Computed values

Formula	Symmetry	System	Theory	Remark	Result	observed
HfTi3Pd2	No. 99	neutral v_Pd center (8-fold site), supercell of 24 atoms	MS-B86bl	-	density of states within about 0.4 eV of the Fermi energy 0.823 states/eV per atom	-
Hf2MnFeIr2Al2	No. 115	In_Ir center (site 1 of 2), 1 of 8 replaced	DFT (PBEsol)	-	density of states within about 0.4 eV of the Fermi energy 0.745 states/eV per atom; degree of spin polarisation around EF -33.17 %; net μ_spin per cell 2.353 μB; highest spin magnetic moment among all atomic sites 0.673 μB	-
Ni3Ti-type TiPd3	-	Co_Pd center (site 1 of 2), 1 of 36 replaced	r2SCAN meta-GGA	-	density of states within about 0.4 eV of the Fermi energy 0.346 states/eV per atom	-
SrRh2Sn2	P4/nmm	-	HSE06 hybrid DFT	-	density of states within about 0.4 eV of the Fermi energy 0.444 states/eV per atom	-
Nb2Sn2S7Se	No. 156	neutral v_S center (site 6 of 7), supercell of 36 atoms	rVV10	-	density of states within about 0.4 eV of the Fermi energy 0.363 states/eV per atom	-
Ba2In5Al3	No. 21	Ga_Al center (5-fold site), 1 of 9 replaced	optB88-vdW	-	density of states within about 0.4 eV of the Fermi energy 0.299 states/eV per atom	-
Cu4Ge2S2TeSe3	No. 1	-	DFT (PBEsol)	-	density of states within about 0.4 eV of the Fermi energy 0.279 states/eV per atom; energy of mixing ΔE_mix (reference states: Cu2GeSSe2 and Cu2GeSTe2, both in space group Imm2) 7.359 meV/atom	-
LaHg2Zn	No. 225	In_Zn center, 1 of 8 replaced	r2SCAN meta-GGA	-	density of states within about 0.4 eV of the Fermi energy 0.413 states/eV per atom	-
Y8GaP3Se4	No. 166	Cl_Se center (site 2 of 2), 1 of 8 replaced	r2SCAN meta-GGA	-	density of states within about 0.4 eV of the Fermi energy 0.305 states/eV per atom	-
Cu3Au-type TiPt3	-	Cr_Ti center, 1 of 8 replaced	DFT-LDA	doubtful	density of states within about 0.4 eV of the Fermi energy 0.596 states/eV per atom	-
MgY2N	No. 194	Ni_Mg center, 1 of 8 replaced	DFT (PBEsol)	-	density of states within about 0.4 eV of the Fermi energy 0.822 states/eV per atom	-
Hf2GeSb	No. 160	-	r2SCAN+SOC	-	density of states within about 0.4 eV of the Fermi energy 0.473 states/eV per atom	-
AlB2-type CrB2	-	Sn_Cr center, doped with 25% tin	rMGGAC	-	density of states within about 0.4 eV of the Fermi energy 0.317 states/eV per atom; degree of spin polarisation around EF 46.11 %; net μ_spin per cell 7.59 μB; highest spin magnetic moment among all atomic sites 2.681 μB	-
MgZn2Al2	I4/mmm	Ni substituting for Zn, 1 in 10	AM05	-	density of states within about 0.4 eV of the Fermi energy 0.356 states/eV per atom	-
PtPdNi4	No. 216	neutral H_i center, supercell of 24 atoms	DFT (PBEsol)	-	density of states within about 0.4 eV of the Fermi energy 1.603 states/eV per atom; degree of spin polarisation around EF -49.69 %; net μ_spin per cell 11.27 μB; highest spin magnetic moment among all atomic sites 0.672 μB	-
CoCu2Al4	R-3m	neutral Al vacancy (next to 6 Al, 3 Co and 3 Cu), 28-atom cell	DFT (PBEsol)	-	density of states within about 0.4 eV of the Fermi energy 0.466 states/eV per atom; degree of spin polarisation around EF -10.69 %; net μ_spin per cell 2.502 μB; highest spin magnetic moment among all atomic sites 0.806 μB	-
MnAgIn2Se4	I-42m	-	DFT (PBEsol)	-	density of states within about 0.4 eV of the Fermi energy 0.316 states/eV per atom; degree of spin polarisation around EF -52.01 %; highest spin magnetic moment among all atomic sites 3.920 μB	-
A15 V3Al	-	Ag_Al center, doped with 12.5% silver	OFR2	-	density of states within about 0.4 eV of the Fermi energy 1.369 states/eV per atom; degree of spin polarisation around EF -0.10 %; net μ_spin per cell 0.412 μB; highest spin magnetic moment among all atomic sites 0.015 μB	-
In5S7	No. 12	Te_S center (site 3 of 4), 1 of 21 replaced	MS1	-	density of states within about 0.4 eV of the Fermi energy 0.149 states/eV per atom	-
SrCu3O4	No. 223	In_Cu center, 1 of 12 replaced	HSE06 hybrid DFT	-	density of states within about 0.4 eV of the Fermi energy 0.274 states/eV per atom	-
Cu2Al3	No. 164	Fe_Cu center, 1 of 12 replaced	DFT (PBEsol)	-	density of states within about 0.4 eV of the Fermi energy 0.271 states/eV per atom	-
Y4SnTe4	C2/m	-	HSEsol	-	density of states within about 0.4 eV of the Fermi energy 0.085 states/eV per atom	-
Ca6ZnAl	No. 12	-	r2SCAN meta-GGA	-	density of states within about 0.4 eV of the Fermi energy 0.774 states/eV per atom	-
CaMg6Zn6	P6/mmm	neutral Mg vacancy (12-fold site), 39-atom cell	r2SCAN+D3(BJ)	-	density of states within about 0.4 eV of the Fermi energy 0.323 states/eV per atom	-
SrYAl4	No. 216	neutral Sr_i center, supercell of 24 atoms	HISS	-	density of states within about 0.4 eV of the Fermi energy 0.337 states/eV per atom	-
VNbCSn	No. 164	neutral H_i center, supercell of 32 atoms	AM05	-	density of states within about 0.4 eV of the Fermi energy 0.623 states/eV per atom	-
Ti3AlC	Cmcm	Si substituting for C, 1 in 6	HSE06 hybrid DFT	-	density of states within about 0.4 eV of the Fermi energy 0.458 states/eV per atom	-
Ni2B	No. 140	Sb_Ni center, 1 of 16 replaced	rMS-RPBEl	-	density of states within about 0.4 eV of the Fermi energy 0.497 states/eV per atom	-
Ti2Sn3Se10	P-1	-	MS-PBEl	-	density of states within about 0.4 eV of the Fermi energy 0.350 states/eV per atom	-
ScPt7	No. 225	Pd_Pt center (next to 10 Pt and 2 Sc), 1 of 28 replaced	r2SCAN meta-GGA	-	density of states within about 0.4 eV of the Fermi energy 0.901 states/eV per atom	-
L12 Fe3Ga	No. 221	-	r2SCAN+rVV10	-	density of states within about 0.4 eV of the Fermi energy 0.436 states/eV per atom; degree of spin polarisation around EF -45.73 %; highest spin magnetic moment among all atomic sites 2.582 μB	Fe3Ga (Fm-3m): ordered moment = 1.7 μB (for Fe)
PdAl6Ge2	No. 157	neutral Ge_Al center (11-fold site), supercell of 27 atoms	DFT (PBEsol)	-	density of states within about 0.4 eV of the Fermi energy 0.321 states/eV per atom	-